| Compound | Space group | Case | measured | Functional | Remark | Result |
|---|---|---|---|---|---|---|
| Ga5N4P | Imm2 | - | - | r2SCAN+SOC | doubtful: it includes the strain energy of another functional's geometry | formation enthalpy -0.48 eV/atom |
| Nb2Ca2O7 | Cmc21 | lattice parameters set to Sr2Nb2O7 values | - | DFT-HSE06 | - | calculated direct gap Eg,dir 4.690 eV |
| Cr4TaTi | F-43m | biaxially strained by -1% in the (110) plane | - | MACE-MPA-0 (machine-learned potential) | - | lowest optical phonon frequency at Γ (imaginary shown as negative) 122.9 1/cm |
| Al8P7As | F-43m | - | - | GFN1-xTB (tight binding) | - | bulk modulus B 69 GPa |
| WScBaNaO6 | F-43m | - | - | DFT-HSE06 | - | calculated direct gap Eg,dir 3.773 eV |
| IrCaSi3 | I4mm | - | - | LDA (VWN) | - | electronic density of states near the Fermi level (within about 0.2 eV) 0.376 states/eV per atom |
| Pt2Hf | I4/mmm | - | - | TM | - | electronic density of states near the Fermi level (within about 0.2 eV) 0.580 states/eV per atom; mean Fermi speed 4.241 10⁵ m/s |
| CaO2 | C2/c | biaxially strained by -3% in the (001) plane | unstrained CaO2 (I4/mmm): density = 3.23 g/cm³ | DFT-r2SCAN | - | a-axis length 6.889 Å; lattice parameter b 3.461 Å; cell length c 6.788 Å; crystallographic density Dx 3.342 g/cm3; average nearest-neighbour interatomic distance 1.786 Å; shortest Ca–neighbor distance in the first coordination shell 2.370 Å |
| In7NP6 | R3m | - | - | SevenNet-l3i5 (machine-learned potential) | without LO-TO splitting | highest optical phonon frequency at Γ 464 1/cm |
| Cs3BO3 | P63/m | - | - | DFT-PBEsol | doubtful | average electronic part of the relative permittivity 2.587; n∞ (orientational average) 1.608 |
| Sn3HgPb2S6 | C2/m | - | - | optB88-vdW | - | V/N 26.5 Å³ per atom |
| MnS | I-4m2 | - | MnS (α, Fm-3m): ordered moment = 5 μB (for Mn, 4.2 K) | DFT (LDA) | - | largest atomic spin magnetic moment 3.749 μB |
| Ga5NP3As | Imm2 | - | - | MS2 | - | electron effective mass 0.11 m_e |
| BaZnGaSn2 | I-4m2 | - | - | PET-MAD-S 1.6 (machine-learned potential) | without LO-TO splitting | highest optical phonon frequency at Γ 159 1/cm |
| wurtzite BeS | - | - | - | TASK | - | calculated direct gap Eg,dir 6.450 eV |
| PtS2Cl2 | C2/m | uniaxial [010] strain of +2.4% | - | HSE06+D3 | - | calculated direct gap Eg,dir 1.246 eV; strain energy Es 4.050 meV atom⁻¹; uniaxial tensile stress (negative in compression) 2.637 GPa |
| CaHfN2 | R-3m | - | - | PBEsol on HSE06 bands + SOC | - | electron mobility (directional average, 300 K) 327.9 cm²/(V s); ab-plane electron mobility μe at T = 300 K 332.6 cm²/(V s); electron mobility μe in the c direction at 300 K 318.7 cm²/(V s); orientation-averaged mobility of holes at 300 K 188.8 cm²/(V s); hole mobility in the ab plane at 300 K 227.1 cm²/(V s); μh (∥ c, 300 K) 112.2 cm²/(V s) |
| Al3InSe4 | P63mc | - | - | HSE06+D3(BJ) | - | lowest optical phonon frequency at Γ (imaginary shown as negative) 14.77 1/cm |
| 3R-NbSe2 | - | biaxially strained by -1% in the (0001) plane | unstrained NbSe2 (R3m): volume = 21.62 Å³/atom (diffraction) | rVV10 | - | V/N 22.5 Å³ per atom |
| ZnCuSr2 | R3m | uniaxial [11-20] strain of +2.4% | - | rVV10 | - | electronic density of states near the Fermi level (within about 0.2 eV) 0.668 states/eV per atom; mean Fermi speed 4.996 10⁵ m/s |
| InAlSc | F-43m | - | - | optB88-vdW | without LO-TO splitting | highest optical phonon frequency at Γ 284 1/cm |
| ZnCs2F5 | P4/mmm | biaxially strained by -2% in the (001) plane | - | MS-PBEl | - | V/N 22.5 Å³ per atom |
| Li3Na3TePo2 | Imm2 | uniaxial [001] strain of +0.75% | - | DFT-r2SCAN | - | lowest optical phonon frequency at Γ (imaginary shown as negative) 43.64 1/cm; average electronic part of the relative permittivity 4.605; n∞ (orientational average) 2.146 |
| NaKSeS | P3m1 | - | - | MACE-MPA-0 (machine-learned potential) | without LO-TO splitting | highest optical phonon frequency at Γ 264 1/cm |
| AlGa4P5 | Imm2 | - | - | DFT-PBEsol | - | lowest optical phonon frequency at Γ (imaginary shown as negative) 80.48 1/cm; average electronic part of the relative permittivity 10.12; lattice thermal conductivity at 300 K, averaged over x, y and z 47.34 W m⁻¹ K⁻¹; average lattice thermal conductivity of the isotopically pure crystal at 300 K 48.84 W m⁻¹ K⁻¹; n∞ (orientational average) 3.181 |
| Ag4ICl3 | Pm-3m | - | - | DFT-r2SCAN | - | crystallographic density Dx 5.914 g/cm3; average nearest-neighbour interatomic distance 2.857 Å; a-axis length 5.715 Å; Cl–neighbour distance averaged over the 6 closest atoms 2.857 Å; I–neighbour distance averaged over the 6 closest atoms 2.857 Å |
| GaPt2Si | P4/mmm | - | - | DFT-r2SCAN | - | formation enthalpy -0.35 eV/atom |
| Ag5YSb | P4/mmm | - | - | DFT (LDA) | - | V/N 20.2 Å³ per atom |
| BeMgAsH | P3m1 | lattice parameters set to MgBePH values | - | DFT-PBEsol | without LO-TO splitting | highest optical phonon frequency at Γ 1577 1/cm |
| Tl2Pt3Sr | P6/mmm | - | - | HSEsol+SOC | - | V/N 20.9 Å³ per atom |
| Sr4GeSI2 | P2/m | - | - | PBE0 | - | calculated direct gap Eg,dir 1.298 eV |
| wurtzite-derived Zn2PN3 | - | - | band gap = 4.2 eV (powder, N K-edge X-ray emission and absorption spectroscopy) | DFT-HSE06 | - | calculated VBM–CBM gap 4.19 eV |